Calculations on Sc2O2Te in I4/mmm with PBE0 yield a calculated minimum direct band gap of 3.179 eV.

With PBEsol, we obtain for Cd4S3Se in Pm, monoclinic a formation enthalpy of -0.6 eV per atom.

With HSE06@PBE, we obtain for potassium yttrium sulfide (KYS2) in R-3m, rhombohedral (+1.5% biaxial strain in the (0001) plane) a calculated minimum direct band gap of 4.195 eV.

Calculations on Hg2AsBr in P3m1, trigonal with PET-OMAD-S (machine-learned potential) (remark: without LO-TO splitting) yield a highest-frequency Γ mode without LO–TO splitting of 129 1/cm.

Calculations on TeMoO6 in P2_1/m, monoclinic with SevenNet-l3i5 (machine-learned potential) (remark: without LO-TO splitting) yield a highest-frequency Γ mode without LO–TO splitting of 940 1/cm.

In the lab, GaP (P63mc) shows a band gap of 2.19 eV (nanostructure, film, 10 K, photoluminescence excitation). With GW (G₀W₀@PBE), we obtain for 2H-gallium(III) phosphide (-0.75% biaxial strain in the (0001) plane) a calculated minimum direct band gap of 2.272 eV.

With r²SCAN, we obtain for CsFeTe2O6 in P6_3mc, hexagonal a highest spin magnetic moment among all atomic sites of 4.160 μB.

With rev-vdW-DF2, we obtain for NbMoS3Se in P3m1, trigonal a density of states within about 0.2 eV of the Fermi energy of 0.463 states/eV per atom.

With HSE06@PBE, we obtain for AgGaSeTe in Cc (-1.2% biaxial strain in the (001) plane) a calculated VBM–CBM gap of 1.2 eV.

Calculations on cadmium mercury telluride (CdHgTe2) in P3m1, trigonal with PBE (remark: without LO-TO splitting) yield a highest-frequency Γ mode without LO–TO splitting of 131 1/cm.

With PBEsol, we obtain for Sr3Co2O5Cl2 in I4/mmm (+2% biaxial strain in the (001) plane, other dimensions held) a density of states within about 0.4 eV of the Fermi energy of 0.580 states/eV per atom, a spin polarization around the Fermi energy of -68.09 %, a strain energy of 6.670 meV atom⁻¹ and a direction-averaged in-plane stress σ_ip (positive for tension) of 3.426 GPa.

Calculations on Na2PtC2 in P-3m1 with PBE yield a cell volume per atom of 19 Å^3/atom.